Compound & Symmetry & Method & Result & observed \\
\hline
CoMn2F6 (cobalt manganese fluoride) & #58 & r²SCAN+U & highest magnetic moment on any atom 4.26 μB; magnetization 0.00 T; energy of the lowest non-ferromagnetic order relative to the ferromagnetic state -21 meV per magnetic atom & - \\
YMnB4 (yttrium manganese boride) & #55 & DFT (r2SCAN) & highest magnetic moment on any atom 2.23 μB; magnetization 0.00 T; absolute spin polarisation at the Fermi level 0.0 %; energy of the lowest non-ferromagnetic order relative to the ferromagnetic state -19 meV per magnetic atom & - \\
RbInH4 & I41/a & hybrid DFT (HSE06) & computed VBM–CBM gap 5.14 eV & - \\
LiCuGa2Se4 (lithium copper gallium selenide) & #82 & DFT (r2SCAN) & negative of the reaction energy for O2 uptake 4.63 eV per molecule; gravimetric O2 uptake in the first step 8.4 % & - \\
ScNb3S6 (scandium niobium sulfide) & #182 & DFT (r2SCAN) & magnetic moment 0.00 μB/atom & - \\
Cu2HgS2 (copper mercury sulfide) & #5 & DFT (r2SCAN) & V/N 19.7 Å^3/atom & - \\
VBC & #63 & DFT (r2SCAN) & volumetric mass density 5.04 g/cm³; decomposition energy ΔE_d (compound minus competing phases) 462 meV atom⁻¹; cohesive energy E_c 6.31 eV atom⁻¹; DOS at the Fermi level 0.42 per eV per atom & - \\
SrNi2P4 (strontium nickel phosphide) & #70 & DFT (r2SCAN) & V/N 16.7 Å^3/atom & - \\
Sr2SiSe4 & #4 & DFT (PBE) & ΔE_f -1.39 eV atom⁻¹ & - \\
LiH7S4O16 & #2 & evGW0 from r²SCAN & minimum direct band gap (evGW0) 10.68 eV & - \\
Co3TeO6 (tricobalt tellurate) & #146 & r²SCAN+U & rigidity modulus 63 GPa; Young modulus 169 GPa & - \\
LiMnFeF6 & P312 & r²SCAN+U & ΔE_f -2.89 eV atom⁻¹ & - \\
intermetallic IrZnGa & #43 & DFT (r2SCAN) & decomposition energy ΔE_d (compound minus competing phases) 11 meV atom⁻¹; DOS at the Fermi level 0.09 per eV per atom & - \\
LuCu2ScS4 (lutetium copper scandium sulfide) & #26 & DFT (r2SCAN) & ΔE_f -1.52 eV atom⁻¹ & - \\
CsH3 (cesium hydride) & #160 & r²SCAN+rVV10 & V/N 20.3 Å^3/atom & - \\
intermetallic Ho2Ni2Al & #71 & DFT (r2SCAN) & ΔE_f -0.56 eV atom⁻¹ & - \\
LiMnPdGe & F-43m & DFT (r2SCAN) & V/N 14.1 Å^3/atom & - \\
Eu2O2S & #164 & r²SCAN+rVV10 & ΔE_f -2.91 eV atom⁻¹ & - \\
Cr3O5 (chromium oxide) & #15 & r²SCAN+U & energy of the lowest non-ferromagnetic order relative to the ferromagnetic state 14 meV per magnetic atom & - \\
K2TlH3S3 & #146 & hybrid DFT (HSE06) & computed minimum direct band gap 3.70 eV & - \\
Rb2NaMnO4 (rubidium sodium manganese oxide) & #11 & r²SCAN+U & V/N 17.3 Å^3/atom & volume = 17.55 Å³/atom (293 K, diffraction) \\
intermetallic Lu2Rh14In3 & #166 & DFT (r2SCAN) & highest magnetic moment on any atom 0.63 μB; magnetization 0.19 T; absolute spin polarisation at the Fermi level 13 %; energy of the lowest non-ferromagnetic order relative to the ferromagnetic state 3 meV per magnetic atom & - \\
Tl2Hg3S4 (thallium mercury sulfide) & #15 & DFT (PBEsol) & computed minimum direct band gap 1.61 eV & - \\
intermetallic MoAu2 & #71 & DFT (r2SCAN) & highest magnetic moment on any atom 1.88 μB; magnetization 0.00 T; absolute spin polarisation at the Fermi level 0.0 %; energy of the lowest non-ferromagnetic order relative to the ferromagnetic state -69 meV per magnetic atom & - \\